Computed values

## Cs15LiPd8I16Cl32 in C2, (110) surface
r2SCAN results
surface energy per unit area: 0.11 J/m^2

## Cd1 Cu1 Ge1 O4 in Imma
HSE06 results
remark: the magnetic order is undecided
magnetization M: 0.14 μB per atom

## Ba5 Hg3 O1 in P4/nmm
r2SCAN+rVV10 results
shear modulus G: 15 GPa
elastic modulus (E): 38 GPa

## H26 K28 O1 in Cm, neutral potassium vacancy defect (VK), at the K-rich extreme
r2SCAN+rVV10 results
formation energy E_f: 1.72 eV

## Cr2 Mo2 O12 W1 in Pbcn, (100) facet, slab: large
the study of adsorption in HSE06 (starting from r2SCAN's structures) results
adsorption energy E_ads of OH calculated with the HSE06 hybrid functional: 1.29 eV

## Rb2CuP in Pnma
r2SCAN results
V/N: 32.1 A^3/atom

## H1 Os8 Ru8 Si16 in I4mm, spin-paired calculation
r2SCAN results
E_f: -0.42 eV per atom

## ordered WSe0.5S1.5 in Cmce
the study of doping limits (r2SCAN+rVV10, against HSE06's band edges) results
n-type doping limit (E_CBM − EF): -1.00 eV

## Ag1 Ta4 in C2/m, (001) facet
r2SCAN results
surface energy per unit area: 0.85 J/m^2

## Li3Rh3Pd2In2 in R-3m, (01-12) surface
r2SCAN results
surface energy per unit area: 1.46 J/m^2

## Br1 In1 Pb2 Te2 in P21/m, (100) facet
r2SCAN+rVV10 results
IP: 5.17 eV

## NaSr3Pb3Cl13 in R3
r2SCAN results
calculated density: 3.88 g/cm³
E_compound − E_competing phases: 33 meV atom⁻¹
cohesive energy: 3.68 eV per atom

## Ag in P4132
r2SCAN+rVV10 results
V/N: 17.4 A^3/atom
experimental value: Ag (Fm-3m): volume 16.87 Å³/atom (diffraction)

## Li1 S4 Tl1 Zn2 in I-42m
r2SCAN+rVV10 results
V/N: 21.1 A^3/atom

## Ge1 K1 Na3 Nb2 O12 Te1 in C2/m
PBEsol results
shear modulus G: 78 GPa
elastic modulus (E): 193 GPa

## Na2 O3 Se2 Si2 in P321
r2SCAN results
E_f: -2.04 eV per atom

## Ba1 Co2 Nd2 Si2 in I4/mmm
r2SCAN+rVV10 results
remark: 4f moments left out
largest local moment: 0.53 μB
saturation magnetization: 0.00 T
absolute spin polarisation at the Fermi level: 0.00 %
ferromagnetic stabilization energy relative to the lowest competing magnetic order: -41 meV per magnetic atom

## Mn1 O16 Rb3 Rh2 Sn5 in P-1
r2SCAN results
shear modulus G: 26 GPa
elastic modulus (E): 69 GPa

## As2 Cu4 Sr1 in R-3m, slab: large
r2SCAN results
ΔE_ads(CO) at the r²SCAN level: -0.95 eV

## Co2AlSi3 in Pn-3m
r2SCAN results
E_f: -0.38 eV per atom

## Br1 H2 Sc1 in P21/c
r2SCAN results
E_f: -1.00 eV per atom

## As1 Ga3 S3 in R3m
HSE06 results
computed minimum direct energy gap: 1.99 eV
computed fundamental gap including spin–orbit effects: 1.97 eV

## Al5 B1 W3 in Cmcm
r2SCAN results
K0: 189 GPa

## Au4 C2 Ti3 in P-3m1
r2SCAN results
K0: 167 GPa

## gamma-GeSi2N4, anion: N
r2SCAN results
ΔE_rxn for hydrolytic decomposition yielding NH3: -1.22 eV per H₂O

## Cu1 F7 Hf1 in P21
r2SCAN+rVV10 results
computed energy gap: 1.83 eV

## K1 Sc1 Se1 Te1 in R3m, elements: metals
r2SCAN+rVV10 results
lowest E_f (antisite pair): 3.08 eV

## Ge6 Ir2 Ni1 in Immm, (101) facet, sites: 2
RPA, on RPBE's structures results
E_ads^RPA(CO): -0.63 eV

## CaIn2O4 (calcium indate) in Fd-3m
r2SCAN results
calculated density: 5.55 g/cm³
E_compound − E_competing phases: 15 meV atom⁻¹
cohesive energy: 4.84 eV per atom

## Cs1 Sc3 Te4 in P-3m1
PBEsol results
calculated density: 5.46 g/cm³
E_compound − E_competing phases: 7 meV atom⁻¹
DOS at the Fermi level: 0.40 per eV per atom

## Cu1 N3 Si2 in Cmc21
DD-RSH-CAM with spin-orbit coupling results
computed energy gap: 4.44 eV

## Be1 Hf8 Te4 in I-42m
r2SCAN+rVV10 results
E_f: -0.40 eV per atom